Q: What does r²SCAN+rVV10 give for NaIn₂AlF₆ [Fm-3m]?
A: The computed bandgap is 3.45 eV.

Task: estimate the isotropic Eliashberg theory in PBEsol result for Li₂CdTl [Fm-3m].
Answer: isotropic Eliashberg Tc 1.1 K

Task: estimate the r2SCAN result for Os₂O₅Cl₂ [I4/mmm].
Answer: net magnetic moment μ 0.04 μ_B/atom

Task: estimate the r2SCAN result for Th₂PdSi₃ [P6/mmm].
Answer: resistivity ρ at 300 K 43.5 uOhm cm

Q: What does PBEsol give for SrCuPb [P6₃/mmc]?
A: The formation energy per atom is -0.24 eV atom⁻¹.

Task: estimate the r2SCAN result for Ag2PdCl6 [R-3].
Answer: effective mass of electrons 1.97 m₀

Task: estimate the r2SCAN result for Sn₄P₃ [R-3m].
Answer: theoretical density 5.78 g/cc, cohesive energy 3.32 eV atom⁻¹ and DOS at the Fermi level 0.24 per eV per atom
As measured, Sn4P3 (R-3m) has a density of 5.87 g/cm³ (As3Sn4 type, X-ray diffraction).

Task: estimate the HSE06 result for Li₃BrF₆ [Cm] (remark: without LO-TO splitting).
Answer: ω_max(Γ) 620 cm⁻¹

Task: estimate the GW (G0W0@r²SCAN) result for alpha-SrAl₂O₄ (start: r²SCAN).
Answer: computed bandgap 7.32 eV
In experiments on it, the optical gap is 6.5 eV (onset of fundamental absorption in VUV spectra).

Task: estimate the r2SCAN result for Pd9Hg2Pb [I4mm].
Answer: solar absorptance of a flat surface 35 %, plasmonic figure of merit −ε′/ε″ at 633 nm 0.48, optical reflectivity at a wavelength of 633 nm 64 % and T_vis (daylight, 10 nm thick film) 26 %

Q: What does r2SCAN give for ThRu₃C [Pm-3m]?
A: The formation energy per atom is -0.30 eV atom⁻¹.

Task: estimate the G0W0@r²SCAN result for CdZn(SCN)4 [C2].
Answer: computed direct–fundamental quasiparticle gap difference (G₀W₀, electron–hole interaction neglected) 0.00 eV

Q: What does r²SCAN, of the electrons alone give for Pb₂SnBr₆ [C2/m]?
A: The optical birefringence is 0.207 and the n is 2.340.

Task: estimate the r²SCAN+rVV10 with independent particles and r²SCAN+rVV10's gap, where absorption reaches 1 per μm result for CsLuZnTe3 [Cmcm].
Answer: photon energy at α = 1 × 10⁴ cm⁻¹ 2.16 eV

Task: estimate the linear response in PBEsol result for Ti₂NbIn [P4/mmm].
Answer: electron-phonon coupling constant 0.60

Task: estimate the r²SCAN+rVV10 result for Cs₂Hg₃S₄ [Ibam].
Answer: net magnetic moment μ 0.00 μ_B/atom